* Ta5NbN6 (No. 8): DFT (PBEsol) volume per atom 11 A^3/atom
* IrCoNi2Si4 (No. 6), +1.2% biaxial strain parallel to (001): DFT (PBEsol) volume per atom 13 A^3/atom
* SnSi7C8 (R3m), +3% biaxial strain in the (0001) plane: DFT (PBE) volume per atom 12 A^3/atom
* barium difluoride (No. 189): DFT (PBEsol) volume per atom 17 A^3/atom [measured: BaF2 (Fm-3m): volume 19.86 Å³/atom (diffraction)]
* InGa3Te4 (No. 156), -2% biaxial strain parallel to (0001): DFT-LDA volume per atom 30 A^3/atom
* CSi5 (No. 44): GFN1-xTB (tight binding) volume per atom 18 A^3/atom
* PtCuAl2 (No. 99): DFT (PBE) volume per atom 15 A^3/atom
* Ge5Si9 (R3m), -4.5% biaxial strain in the (0001) plane: DFT (PBEsol) volume per atom 19 A^3/atom
* TaO2Br (P42/mmc), at 4.5 GPa: PET-MAD-S 1.6+D3(BJ) (machine-learned potential) volume per atom 20 A^3/atom
* tin(IV) oxide (No. 152): DFT (PBEsol) volume per atom 16 A^3/atom [measured: SnO2 (P42/mnm): volume 11.91 Å³/atom (diffraction)]
* Ge2Bi2Se5 (No. 164): DFT-LDA volume per atom 24 A^3/atom
* NbVSe5 (No. 31): PBE+U volume per atom 29 A^3/atom
* CrFeO3 (No. 155): PET-OMat-S (machine-learned potential) volume per atom 10 A^3/atom
* WTaSe3Te (No. 156): rev-vdW-DF2 volume per atom 22 A^3/atom
* Na5LiSe6 (No. 189), -1.6% [001] uniaxial strain: PET-MAD-S 1.6 (machine-learned potential) volume per atom 25 A^3/atom
* delafossite PdCoO2 (R-3m): MACE-MPA-0 (machine-learned potential) volume per atom 11 A^3/atom